GW (G₀W₀@PBE) run on Li2BiNbO6 (space group Amm2), +3% uniaxial strain along [010] finished: computed smallest direct gap = 1.936 eV
PBE+D3(BJ) run on ordered Ta0.25Nb0.75O2 (space group P2/m, #10) finished: density of states within about 0.4 eV of the Fermi level = 0.609 states/eV per atom
MS2 run on SnO, 2D slab, +3% uniaxial strain along a shortest lattice vector, other dimensions held finished: ionization potential = 5.67 eV
TPSS run on ordered Ta0.5Nb0.5P (space group P-6m2, #187) finished: density of states within about 0.2 eV of the Fermi level = 0.156 states/eV per atom, mean Fermi velocity = 3.968 10⁵ m/s
PBEsol+U run on CdZnSSe (space group R3m, #160), +0.5% biaxial strain in the (0001) plane finished: computed band gap = 0.71 eV [experiment: Cd0.5Zn0.5S0.5Se0.5 (wurtzite, P63mc): band gap 2.43 eV (film, 300 K, optical transmission)]
PBEsol run on HfSn2S3Se3, sheet (remark: doubtful) finished: ionization potential = 6.13 eV
PBEsol run on Cu3N (space group Pm-3m, #221), -3.6% uniaxial strain along [001] finished: energy relative to the unstrained cell = 17.18 meV/atom, uniaxial stress, positive in tension = -11.09 GPa
r2SCAN run on ordered Ge0.25Si0.75O2 (space group Immm, #71), +4.5% shear strain between [010] and [001] finished: hole mass (harmonic mean over directions) = 1.387 m_e
TPSS run on HfTaMoC3 (space group P-3m1, #164), P-3m1 order with 33% unlike pairs finished: density of states within about 0.4 eV of the Fermi level = 0.338 states/eV per atom
PBE run on ordered KCl0.5Br0.5 (space group P4/mmm, #123), at 3 GPa finished: computed smallest direct gap = 5.045 eV
PBE0@PBE run on Ba2BiTaO6 (space group C2/m, #12), +1% biaxial strain in the (001) plane finished: computed band gap = 4.41 eV [experiment: Ba2BiTaO6 (R-3): band gap 3.2 eV (film, 40 nm, optical absorption)]
PBEsol run on GeSi5 (space group P3m1) finished: volume = 20.5 Å³/atom
LDA run on NaCrSe2 (space group R-3m, #166), +2% biaxial strain in the (0001) plane finished: largest spin moment on one atom = 2.909 μB, energy relative to the unstrained cell = 5.693 meV/atom, mean in-plane stress, positive in tension = 2.348 GPa [experiment: unstrained NaCrSe2 (R-3m): ordered moment 2.36 μB (for Cr, powder neutron diffraction)]
PBEsol run on LiReO4 (space group Fd-3m) finished: volume = 13.8 Å³/atom [experiment: LiReO4 (P-1): volume 14.47 Å³/atom (diffraction)]
PBEsol run on SnO2, 2D slab finished: electron affinity = 5.66 eV
r2SCAN+rVV10 run on NiAuSn6Bi2 (space group C2, #5) finished: volume = 24.8 Å³/atom